Within PET-OMAD-S (machine-learned potential), Al2NP (Cm, #8) (-1% axial strain in the [100] direction) is found to have an average volume per atom of 14.6 A^3/atom. Within HISS, Cu2MnGeS2Te2 (Fmm2) is found to have an average volume per atom of 23.3 A^3/atom. BiSc2Sb5S12 (P1, #1) was studied in DFT-r2SCAN, where its average volume per atom equals 26.5 A^3/atom. Within vdW-DF3-opt2, Zn3MgTe4 (P-43m, #215) is found to have an average volume per atom of 29.8 A^3/atom. In the lab, unstrained SrSeO4 (P21/c) shows a volume of 14.52 Å³/atom (diffraction). SrSeO4 (I41/a, #88) ((001) biaxial strain, ε = -2.25%) was studied in DFT-PBEsol, where its average volume per atom equals 13.4 A^3/atom. Within optB88-vdW, RuBaAs2 (R-3m, #166) is found to have an average volume per atom of 22.9 A^3/atom. As measured, Co3YB2 (P6/mmm) at ambient pressure has a volume of 11.18 Å³/atom (diffraction). Co3YB2 (P6/mmm, #191) (at 15 GPa) was studied in DFT-PBEsol, where its average volume per atom equals 9.9 A^3/atom. Sn4SrSe5 (Immm, #71) (-1% axial strain in the [010] direction) was studied in HISS, where its average volume per atom equals 27.8 A^3/atom. W2MoZrN2 (Amm2, #38) was studied in optPBE-vdW, where its average volume per atom equals 13.5 A^3/atom. Within SevenNet-l3i5 (machine-learned potential), CdSiTeO6 (P312, #149) is found to have an average volume per atom of 11.9 A^3/atom. WPd2 (Immm) was studied in r2SCAN-L, where its average volume per atom equals 15.1 A^3/atom. Within PET-OMat-S (machine-learned potential), BiAuS2 (R-3m, #166) ((0001) biaxial strain, ε = -0.75%) is found to have an average volume per atom of 29.4 A^3/atom.